{"compound": "SO2", "space_group": "Aea2", "system": "pressure: 3 GPa", "method": "rVV10", "volume per atom [Å³/atom]": 14.8, "expt.": "SO2 (Aea2) at ambient pressure: volume = 18.45 Å³/atom (143 K, diffraction)"}
{"compound": "ScGe2TaO6", "space_group": "Amm2", "method": "GGA-PBEsol", "hole eff. mass (directional harmonic avg.) [m_e]": 0.802, "Hill shear modulus [GPa]": 35.69, "modulus of elasticity (Hill average) [GPa]": 96.50, "Poisson's ratio (Voigt–Reuss–Hill average)": 0.352, "polycrystalline longitudinal sound velocity [km s⁻¹]": 5.154}
{"compound": "CdCN2", "space_group": "R-3m", "system": "-0.75% uniaxial strain along [1-100]", "method": "r²SCAN", "theoretical VBM–CBM gap [eV]": 2.77}
{"compound": "L12 Ni3Cr", "system": "ε_[001] = -2%, uniaxial", "method": "LAK", "near-Fermi-level density of states (DOS, window half-width ≈ 0.2 eV) [states/eV per atom]": 0.981, "Fermi-surface average of v_F [10⁵ m/s]": 2.291, "spin polarization P close to the Fermi level [%]": 50.81, "largest single-site spin moment (m_max) [μB]": 2.757}
{"compound": "AlB2", "space_group": "P6/mmm", "method": "GGA-PBEsol", "E_form [eV/atom]": -0.07, "expt.": "formation enthalpy = -16 kcal/mol (298 K)"}
{"compound": "Zr3S2Se4", "space_group": "P-3m1", "method": "r²SCAN", "remark": "doubtful: it includes the strain energy of another functional's geometry", "E_form [eV/atom]": -1.65}
{"compound": "Sn2Si2CGe3", "space_group": "Amm2", "method": "HSE", "remark": "doubtful: the cell and its end members may not have kept one structure", "alloy formation enthalpy from the Amm2 parent compounds Si4CGe3 and Sn4CGe3 [meV atom⁻¹]": -3.685}
{"compound": "TeAsF", "space_group": "P3m1", "method": "r²SCAN+D3(BJ)", "volume per atom [Å³/atom]": 20.8}
{"compound": "Al7As5Sb2", "space_group": "R3m", "system": "at 1.5 GPa", "method": "r²SCAN", "remark": "without LO-TO splitting", "highest phonon wavenumber at q = 0 (without LO–TO splitting) [cm⁻¹]": 393}
{"compound": "AlZrAu2", "space_group": "P4/mmm", "method": "SevenNet-l3i5 (machine-learned potential)", "E_form [eV/atom]": -0.49}
{"compound": "CaAl2Te4", "space_group": "I422", "method": "PET-OMAD-S (machine-learned potential)", "E_form [eV/atom]": -0.74}
{"compound": "zinc-blende CdS", "method": "r²SCAN", "remark": "without LO-TO splitting", "highest phonon wavenumber at q = 0 (without LO–TO splitting) [cm⁻¹]": 228, "expt.": "CdS (F-43m): highest zone-centre phonon = 246 cm⁻¹ (film, 4.1 nm, 100 K, in situ resonant Raman)"}
{"compound": "CuCsC2", "space_group": "P4/mmm", "system": "at the lattice parameters of RbCuC2", "method": "DFT-LDA", "remark": "without LO-TO splitting", "highest phonon wavenumber at q = 0 (without LO–TO splitting) [cm⁻¹]": 1999, "expt.": "unstrained CuCsC2 (P42/mmc): highest zone-centre phonon = 1945 cm⁻¹ (powder, Raman)"}
{"compound": "Ga7P5As2", "space_group": "R3m", "method": "SevenNet-l3i5+D3(BJ) (machine-learned potential)", "lowest Γ-point phonon frequency excluding acoustic modes (imaginary reported as negative) [cm⁻¹]": 35.63}
{"compound": "ZnAlCu2Mg8", "space_group": "P422", "system": "ε_[001] = -0.5%, uniaxial", "method": "GGA-PBEsol", "lowest Γ-point phonon frequency excluding acoustic modes (imaginary reported as negative) [cm⁻¹]": 99.42}
{"compound": "In2GeTe", "space_group": "I-42d", "system": "biaxial ε_∥ = -1.6%, (001) plane", "method": "r²SCAN", "lowest Γ-point phonon frequency excluding acoustic modes (imaginary reported as negative) [cm⁻¹]": 39.77}
{"compound": "Hg4SSe2Te", "space_group": "Pmm2", "method": "HISS", "theoretical minimum direct energy gap [eV]": 0.157}
{"compound": "ScMo5", "space_group": "C2/m", "method": "HSE", "theoretical VBM–CBM gap [eV]": 0.00}
{"compound": "In4NPAs2", "space_group": "P-42m", "method": "HSE", "volume per atom [Å³/atom]": 24.0}
{"compound": "ZrBaAs2O8", "space_group": "P-3", "method": "rMS-RPBEl", "hole eff. mass (directional harmonic avg.) [m_e]": 2.160}
{"compound": "Rb3AlGa2Bi3H3", "space_group": "R3", "method": "MACE-MPA-0 (machine-learned potential)", "E_form [eV/atom]": -0.27}
{"compound": "AuIn2LuO6", "space_group": "P-1", "method": "r²SCAN", "remark": "doubtful", "hole eff. mass (directional harmonic avg.) [m_e]": 1.318}
{"compound": "GaAl4N2P3", "space_group": "I-4m2", "method": "PET-OMat-S (machine-learned potential)", "bulk modulus B [GPa]": 107}
{"compound": "ordered Hg0.8Zn0.2S", "space_group": "I-4m2", "method": "HSE", "volume per atom [Å³/atom]": 24.7}
{"compound": "MoZrGe2Sb2", "space_group": "P4mm", "method": "optB86b-vdW", "E_form [eV/atom]": -0.33}
{"compound": "B5N2As3", "space_group": "R3m", "method": "GGA-PBEsol", "lowest Γ-point phonon frequency excluding acoustic modes (imaginary reported as negative) [cm⁻¹]": 93.64}
{"compound": "Ga2InTe2", "space_group": "R3m", "method": "HSE", "theoretical VBM–CBM gap [eV]": 0.00}
{"compound": "Sn2SSe2Te", "space_group": "P3m1", "method": "SCAN+rVV10", "volume per atom [Å³/atom]": 27.0}
{"compound": "SrMgCu2Cd2", "space_group": "P-3m1", "method": "GGA-PBEsol", "lowest Γ-point phonon frequency excluding acoustic modes (imaginary reported as negative) [cm⁻¹]": 63.15}
{"compound": "W6Ge2P", "space_group": "P-62m", "method": "r²SCAN", "theoretical density [g/cm3]": 15.89, "mean nearest-neighbour distance [Å]": 2.537, "a-axis length [Å]": 6.972, "lattice parameter c [Å]": 3.176, "mean first-shell distance ⟨R⟩ for the W site [Å]": 2.796}
{"compound": "ordered InSe0.5S0.5", "space_group": "R3m", "method": "GGA-PBEsol", "volume per atom [Å³/atom]": 24.2}
{"compound": "Tl2NaKBr4", "space_group": "P2/m", "method": "MACE-MPA-0 (machine-learned potential)", "remark": "without LO-TO splitting", "highest phonon wavenumber at q = 0 (without LO–TO splitting) [cm⁻¹]": 129}